DFT results

MACE-MPA-0+D3(BJ) (machine-learned potential) predicts that chalcopyrite CuGaS$_2$ has a formation energy per atom of -0.66 eV atom⁻¹.
HSEsol predicts that the (11$\bar{2}$0) surface plane of CoPdGe$_2$Si$_2$ in No. 160 (4.0 Å thick) has a vacuum work function of 4.65 eV.
HISS predicts that $\mathrm{Ta_{Hf}}$ in HfNi$_6$Sb in No. 123 (1 out of 4) has a DOS near E$_F$ (about ±0.4 eV) of 0.371 states/eV per atom.
r²SCAN gives neutral $\mathrm{Mo_{W}}$ in WMoRu$_6$ in No. 164 (48-atom supercell) a mean radial shift ⟨Δr⟩ of the defect's first neighbours (negative if inward) of -0.001 Å and a displacement d$_{max}$ of the most displaced host atom of 0.003 Å.
BLYP gives neutral $\mathrm{V_{S}}$ (site 1 of 2) in La$_5$AgS$_8$ in No. 82 (28-atom supercell, elemental reference states) (remark: doubtful: it includes the strain energy of another functional's geometry) an E$_{form}$ of 2.14 eV.
Experimentally, ZnSe (F-43m) has a formation enthalpy of -160 kJ/mol (298 K, thermochemical tables). HSE gives ZnSe in No. 136 a formation energy per atom of -0.82 eV atom⁻¹.
HSE gives neutral $\mathrm{C_{Al}}$ in TiMoAlC in No. 186 (32-atom supercell, elemental reference states) (remark: doubtful: it includes the strain energy of another functional's geometry) an E$_{form}$ of 4.87 eV.
r²SCAN predicts that Ta4SnC2As in P-6m2 has a lattice parameter a of 3.299 Å, a c-axis lattice parameter of 12.71 Å, a density of 13.05 g/cm3, an average nearest-neighbor distance ⟨d$_{NN}$⟩ of 2.354 Å and a shortest nearest-neighbor distance of 2.190 Å.
HSE predicts that InGaSTe in No. 6 has a computed maximum gap around the Fermi energy of 1.437 eV and a computed E$_{LUMO}$ − E$_{HOMO}$ of 1.437 eV.
GGA-PBEsol predicts that neutral $\mathrm{V_{Au}}$ (13-fold site) in NiAu$_3$ in No. 123 (gold-rich, 32 atoms/cell) has an E$_{form}$ of 1.35 eV.
vdW-DF3-opt2 gives the (100) surface plane of Zr$_4$TiIn$_3$ in No. 139 (10.8 Å thick) (remark: doubtful: it includes the strain energy of another functional's geometry) a surface energy σ of 1.58 J m-2.
GGA-PBEsol predicts that Pd$_4$Cu$_3$In$_2$ in No. 12 has a B$_0$ of 160 GPa.
r²SCAN predicts that neutral $\mathrm{V_{Sc}}$ in ScZrRh$_6$ in No. 123 (32-atom supercell) has a DOS near E$_F$ (about ±0.4 eV) of 0.883 states/eV per atom.
r²SCAN predicts that a neutral Zn-on-Cu antisite (site 2 of 2) in Cu4ZnAl3 in Pmma (32-atom cell) has a DOS near E$_F$ (about ±0.4 eV) of 0.191 states/eV per atom.
PBEsol+SOC gives CoPtCu in No. 107 a computed electronic band gap of 0.00 eV.
HSE predicts that the (11-20) surface of NaIrS2 in P-3m1 (3.6 Å film) has a computed electronic band gap of 0.00 eV.
r²SCAN predicts that an isolated sheet of SnGeSe$_2$ has an ionization potential of 4.33 eV.
WC predicts that Sc$_4$FeAl$_3$ in No. 123 has a DOS near E$_F$ (about ±0.4 eV) of 0.490 states/eV per atom.
GGA-PBEsol gives AgCuSb in No. 129 a DOS near E$_F$ (about ±0.2 eV) of 0.323 states/eV per atom, a shear modulus (VRH average) of 22.05 GPa, a modulus of elasticity (Hill average) of 61.42 GPa, a stiffness matrix element C11 of 130.6 GPa, a stiffness matrix element C12 of 66.61 GPa and a stiffness matrix element C13 of 77.04 GPa.
r2SCAN+SOC predicts that neutral $\mathrm{Mg_{Ag}}$ (next to 6 Ag and 6 Ga) in MgAg$_5$Ga$_6$ in No. 12 (36-atom supercell, elemental reference states) (remark: doubtful: it includes the strain energy of another functional's geometry) has an E$_{form}$ of -0.36 eV.
r²SCAN gives Zr$_3$Ti$_5$PN$_7$ in No. 5 (dopants on mutually distant sites) (remark: doubtful: the reference from which the result counts may be unsound) an energy of the pair relative to the two isolated defects of -0.420 eV.
r2SCAN+SOC predicts that TaW in No. 2 has a DOS near E$_F$ (about ±0.4 eV) of 0.699 states/eV per atom.
mBEEF predicts that the (11$\bar{2}$0) surface plane of In$_2$Ga$_2$P$_3$As in No. 156 (10.1 Å thick) has a CBM depth below vacuum of 3.91 eV.
mTASK predicts that the (110) surface plane of half-Heusler LiZnAs in No. 216 (16.6 Å thick) has an ionization potential of 3.96 eV.
GGA-PBEsol gives neutral $\mathrm{V_{Ta}}$ (site 1 of 2) in TiTaNbC$_3$ in No. 156 (48-atom supercell, elemental reference states) an E$_{form}$ of 6.10 eV.
SevenNet-l3i5 (machine-learned potential) gives $\mathrm{Co_{Zn}}$ in Sc$_3$ZnN$_2$ in No. 194 (1 out of 8) a substitutional energy of 1.67 eV.
GGA-PBEsol gives the (110) surface plane of WTi$_3$Mo$_2$C$_6$ in No. 12 (8.6 Å thick) a vacuum work function of 4.02 eV.
PET-OMAD-S (machine-learned potential) predicts that $\mathrm{Zr_{In}}$ in Bi2Te3-type In$_2$Te$_3$ (1 out of 14) (remark: doubtful: it includes the strain energy of another functional's geometry) has a substitutional energy of -1.39 eV.
r2SCAN+rVV10 gives Se substituting for S in Sc3Te2S2 in P-1 (1 in 10) a DOS near E$_F$ (about ±0.4 eV) of 0.329 states/eV per atom.
HISS gives Hf$_2$TaSe$_3$Te$_3$ in No. 1 a computed electronic band gap of 0.00 eV.
r²SCAN gives neutral $\mathrm{Ir_{i}}$ in Ca$_2$IrPd$_3$Ga$_4$ in No. 115 (30-atom supercell) a displacement d$_{max}$ of the most displaced host atom of 2.382 Å.
GGA-PBEsol predicts that Ca$_2$PtO$_4$ in No. 55 has a B$_0$ of 128 GPa.